Simulation summary

compound; symmetry; case; theory; remark; result; measured
SrMgPtGe2; I-4m2, tetragonal; -; BEEF-vdW; -; volume 21.3 Å3/atom; -
Cu2In3; P-3m1, trigonal; -; r2SCAN-L; -; calculated bandgap energy 0.00 eV; -
Cu2ZnCl4; I-42m; -; HSE06; without LO-TO splitting; highest optical phonon frequency at Γ 280 cm^-1; -
alpha-WC; -; -; LDA; -; volume 10.1 Å3/atom; volume 10.38 Å³/atom (diffraction)
WPt2Cu; Pmmm, orthorhombic; -; HSE06; -; bulk modulus K 266 GPa; -
CsPb2F5; I4/mmm; -1.6% uniaxial strain along [100]; r²SCAN; -; "c-axis lattice parameter 13.87 angstrom; crystal density 6.935 g/cc; mean nearest-neighbour distance 2.446 angstrom; minimum distance from Pb to its nearest neighbors 2.327 angstrom; maximum first-shell bond length around lead 2.408 angstrom; mean ε_trans 0.447 %"; -
Sc3ZnGa2; P4/mmm, tetragonal; -; r2SCAN+D3(BJ); -; density of states within about 0.2 eV of the Fermi energy 0.481 states/eV per atom; -
Cd4Hg3S6Se; R3m, rhombohedral; P = 4 GPa; Stillinger-Weber (force field); -; minimum optical phonon frequency ω_min at the Γ point (imaginary modes negative) 29.00 cm^-1; -